DFT results

* ordered GeSe₀.₅Te₀.₅ [Pmn2₁, no. 31]: vdW-DF3-opt1 (remark: doubtful: it includes the strain energy of another functional's geometry) formation energy -0.1 eV/atom
* Cs₂Hg₂Se₃ [C2/m, no. 12]: B1WC theoretical smallest direct gap 1.127 eV
* YCo2Si2 [I4/mmm], at 20 GPa: hybrid DFT (HSE06) density of states within about 0.2 eV of the Fermi level 0.221 states/eV per atom
* LiGe₂ [R3̄m, no. 166]: DFT (r2SCAN) bulk modulus 36 GPa
* Y₂Ga₂Si₂N [I4/mmm, no. 139]: DFT (PBEsol) formation energy -0.5 eV/atom
* In₂GaPAs₂ [I4̄m2, no. 119]: revTPSS volume 26 Å³/atom
* ErAl₂ [Fd3̄m, no. 227], (001)-plane biaxial strain: +1.6%: DFT (PBEsol) (remark: doubtful) density of states within about 0.2 eV of the Fermi level 2.470 states/eV per atom, spin polarisation near the Fermi level -76.02 %, energy relative to the unstrained cell 3.681 meV/atom
* Ta₄GaB [P4/mcc, no. 124]: DFT (r2SCAN) density of states within about 0.4 eV of the Fermi level 0.453 states/eV per atom
* Cu₂HgHfS₃Se [Cm, no. 8]: DFT (r2SCAN) density 6.448 g/cm³, mean distance to the nearest neighbour 2.370 Å, lattice constant a 7.957 Å, lattice constant b 7.986 Å, lattice constant c 6.776 Å, β of the conventional cell 125.4 °
* Cu₃CS₄ [I4̄2m, no. 121]: PET-OMat-S (machine-learned potential) formation energy 0.0 eV/atom
* TaMoCo8Al2 [P3m1]: DFT (PBEsol) formation energy -0.2 eV/atom
* monoclinic Ag₂CO₃, uniaxial [100] strain of +1.5%: DFT (r2SCAN) lattice constant a 3.220 Å, lattice constant b 9.656 Å, lattice constant c 4.875 Å, density 6.053 g/cm³, mean distance to the nearest neighbour 1.599 Å, shortest distance from C to its first shell of neighbours 1.288 Å [experiment: Ag2CO3 (P21/m): a = 4.852, b = 9.553, c = 3.255 Å (diffraction structure refinement, on the paper's own axes); unstrained Ag2CO3 (monoclinic, P21/m): density 6.077 g/cm³ (293 K)]
* Sn₃S₄Te₂ [P3̄m1, no. 164]: DFT (LDA) theoretical band gap 0.0 eV
* C₄H₆N₂Te₂Ge [Pmmn, no. 59]: r2SCAN+D3(BJ) volume 16 Å³/atom
* InGaAl₃Sb₅ [Cm, no. 8], (001)-plane biaxial strain: +0.8%: DFT (LDA) theoretical band gap 0.4 eV
* Cs₂CrBr₆ [Fm3̄m, no. 225], +3% axial strain along [110] at fixed cross-section: hybrid DFT (HSE06) theoretical band gap 0.0 eV
* KBaAs [P6̄2m, no. 189]: DFT (r2SCAN) shear modulus (Hill average) 14.31 GPa, Young's modulus (Hill average) 36.57 GPa, elastic constant C11 44.86 GPa, elastic constant C12 21.38 GPa, elastic constant C13 15.02 GPa
* AlB₄P₄Sb [Imm2, no. 44]: MACE-MPA-0 (machine-learned potential) shear modulus (Hill average) 53.54 GPa, Young's modulus (Hill average) 139.6 GPa, Poisson's ratio (Hill average) 0.303, Vickers hardness (empirical estimate) 8.085 GPa, longitudinal speed of sound in a polycrystal 7.232 km/s, transverse speed of sound in a polycrystal 3.842 km/s
* Hf₄O₄TeS₃ [Pmm2, no. 25]: rev-vdW-DF2 hole mass (harmonic mean over directions) 0.464 m_e
* CsSrH₃ [Pm3̄m, no. 221]: DFT (PBEsol) volume 22 Å³/atom
* GaAl₄N₂As₃ [I4̄m2, no. 119], at the lattice parameters of InAl₄N₂As₃: DFT (PBEsol) shear modulus (Hill average) 47.09 GPa, Young's modulus (Hill average) 118.9 GPa, elastic constant C11 145.0 GPa, elastic constant C12 58.27 GPa, elastic constant C13 62.38 GPa, elastic constant C33 103.9 GPa
* FeAu₅ [Cmmm, no. 65]: EAM (force field) (remark: not the ground state) bulk modulus 178 GPa
* BaSrCo₄O₈ [P3̄, no. 147], uniaxial [0001] strain of -1.5%: MACE-MPA-0 (machine-learned potential) volume 15 Å³/atom
* wurtzite ZnPo, (0001)-plane biaxial strain: +3%: DFT (PBEsol) volume 32 Å³/atom [experiment: unstrained ZnPo (F-43m): volume 31.39 Å³/atom (diffraction)]